Task: estimate the DFT (r2SCAN) result for Ba₂SrIn₂O₆ (I4/mmm, No. 139).
Answer: shear modulus G 47 GPa and E-modulus 122 GPa

Q: What does DFT (r2SCAN) give for Zr₆C₅O (C2/m, No. 12)?
A: The shear modulus G is 173 GPa and the E-modulus is 413 GPa.

Q: What does DFT (r2SCAN) give for MnFe₂Sn₃ (Cmmm, No. 65)?
A: The shear modulus G is 53 GPa and the E-modulus is 126 GPa.

Task: estimate the DFT (r2SCAN) result for Sr4Cu2O7 (C2/m).
Answer: shear modulus G 56 GPa and E-modulus 143 GPa

Q: What does DFT (r2SCAN) give for Ba₂MnRuO₆ (R3̄m, No. 166)?
A: The shear modulus G is 58 GPa and the E-modulus is 150 GPa.

Task: estimate the r2SCAN+rVV10 result for indium monoselenide (R3̄m, No. 166).
Answer: shear modulus G 15 GPa and E-modulus 38 GPa

Task: estimate the r2SCAN+rVV10 result for Mg₂₃Zn₈ReTe₃₂ (P4̄2m, No. 111).
Answer: shear modulus G 15 GPa and E-modulus 40 GPa

Task: estimate the r2SCAN+rVV10 result for HfTi₅N₆ (C2/m, No. 12).
Answer: shear modulus G 191 GPa and E-modulus 471 GPa

Task: estimate the DFT-PBEsol result for ScTi9N9 (P-1).
Answer: shear modulus G 173 GPa and E-modulus 425 GPa

Q: What does r2SCAN+U give for Y₂MnFeO₆ (P2₁/c, No. 14)?
A: The shear modulus G is 85 GPa and the E-modulus is 220 GPa.

Q: What does r2SCAN+rVV10 give for AgHg₂GaS₄ (Pmn2₁, No. 31)?
A: The shear modulus G is 16 GPa and the E-modulus is 44 GPa.

When HfO2 (P21/c) is measured, the shear modulus is 109.2 GPa (powder, sonic resonance at room temperature). When HfO2 (monoclinic, P21/c) is measured, the Young's modulus is 240 GPa (298 K).
Task: estimate the r2SCAN+rVV10 result for rutile hafnium oxide (P4₂/mnm, No. 136).
Answer: shear modulus G 108 GPa and E-modulus 281 GPa

When InSb (F-43m) is measured, the shear modulus is 22.1 GPa (isotropic average of measured elastic constants). When InSb (zincblende, F-43m) is measured, the Young's modulus is 61.9 GPa (isotropic polycrystal average).
Task: estimate the r2SCAN+rVV10 result for wurtzite indium antimonide.
Answer: shear modulus G 22 GPa and E-modulus 57 GPa

Q: What does DFT (r2SCAN) give for Hf₁₅ReO₃₂ (P1, No. 1)?
A: The shear modulus G is 101 GPa and the E-modulus is 262 GPa.

Q: What does DFT (r2SCAN) give for Cu₂Al₂SeS₃ (C2, No. 5)?
A: The shear modulus G is 36 GPa and the E-modulus is 95 GPa.

Task: estimate the DFT (r2SCAN) result for copper diphosphide (P2₁/c, No. 14).
Answer: shear modulus G 59 GPa and E-modulus 147 GPa

Task: estimate the DFT (r2SCAN) result for Y₂ScS₃ (P3̄m1, No. 164).
Answer: shear modulus G 51 GPa and E-modulus 131 GPa

Q: What does r2SCAN+rVV10 give for Y5SbTe4 (I4/mmm)?
A: The shear modulus G is 28 GPa and the E-modulus is 74 GPa.

Task: estimate the DFT (r2SCAN) result for Sr7ScRh8Te8O48 (C2).
Answer: shear modulus G 48 GPa and E-modulus 125 GPa

Task: estimate the DFT (LDA) result for Ti₅VC₆ (C2/m, No. 12).
Answer: shear modulus G 209 GPa and E-modulus 507 GPa

Q: What does DFT (r2SCAN) give for FeB-type zirconium monogermanide?
A: The shear modulus G is 75 GPa and the E-modulus is 190 GPa.

Q: What does DFT-PBEsol give for Nb₄SnC₃ (P6₃/mmc, No. 194)?
A: The shear modulus G is 117 GPa and the E-modulus is 300 GPa.

Q: What does DFT (r2SCAN) give for In₃GeO₆ (Cmc2₁, No. 36)?
A: The shear modulus G is 46 GPa and the E-modulus is 125 GPa.

Q: What does r2SCAN+rVV10 give for NaScTe₂ (R3̄m, No. 166)?
A: The shear modulus G is 24 GPa and the E-modulus is 59 GPa.

Q: What does DFT (r2SCAN) give for Ba₃Ta₂O₈ (R3̄m, No. 166)?
A: The shear modulus G is 28 GPa and the E-modulus is 74 GPa.

Q: What does DFT (r2SCAN) give for Bi₂OsO₆ (C2/c, No. 15)?
A: The shear modulus G is 41 GPa and the E-modulus is 109 GPa.

Task: estimate the DFT (r2SCAN) result for NiFeV₄O₁₂ (P1̄, No. 2).
Answer: shear modulus G 39 GPa and E-modulus 95 GPa

Task: estimate the DFT (r2SCAN) result for HfRuSb (F-43m).
Answer: shear modulus G 52 GPa and E-modulus 141 GPa

Q: What does r2SCAN+D4 give for Ti₂AsTe₂ (R3̄m, No. 166)?
A: The shear modulus G is 25 GPa and the E-modulus is 63 GPa.

Task: estimate the DFT (r2SCAN) result for Pr2NiRu (P21/m).
Answer: shear modulus G 20 GPa and E-modulus 55 GPa

Q: What does r2SCAN+rVV10 give for Ag₁₆Hg₈FeSn₇Se₈S₂₄ (Cm, No. 8)?
A: The shear modulus G is 12 GPa and the E-modulus is 33 GPa.

Q: What does DFT (r2SCAN) give for PtTe5 (P2/m)?
A: The shear modulus G is 23 GPa and the E-modulus is 56 GPa.